First-principles data

cubic Laves phase CeAl2, gallium on the aluminum site, substitution level 1/16 by PBEsol -> total magnetic moment per cell 5.828 Bohr magnetons, largest local spin magnetic moment μ_spin 0.598 Bohr magnetons
Mn9Ag2IrN3 [P-3m1] by r2SCAN (remark: doubtful: it includes the strain energy of another functional's geometry) -> mixing energy relative to Mn3IrN and Mn3AgN in the Pm-3m structure -14.59 meV/atom
orthorhombic GeSe, 2D sheet, layer count 3 by rev-vdW-DF2 -> CBM depth below vacuum 3.85 eV; vs observed: GeSe (Pnma): electron affinity 4.27 eV (ionisation energy less the band gap)
Sn2GeSi [Cm] by GFN1-xTB (tight binding) -> mixing energy relative to Ge3Si and Sn3Si in the R3m structure -110.8 meV/atom
WMo3S4Se4 [P3m1], neutral vacant molybdenum site (next to 6 Se), 36-atom supercell by PBEsol -> total magnetic moment per cell 0.091 Bohr magnetons, largest local spin magnetic moment μ_spin 0.015 Bohr magnetons
WNbSi4 [C2/m], Re substituting for Nb, 1 in 6 by PBE -> lattice parameter along the a axis 8.618 Å, b-axis length 3.251 Å, cell length c 6.498 Å, average distance from the dopant site to its 10 nearest neighbors 2.653 Å, relative change in volume per atom -1.088 %
AlIn7Ga4Te2Se10, 2D sheet by PBEsol -> E_f -0.45 eV per atom
CdZnSe2 [P3m1], (11-20) surface, 10.3 Å film by PBEsol+D3(BJ) -> CBM depth below vacuum 4.22 eV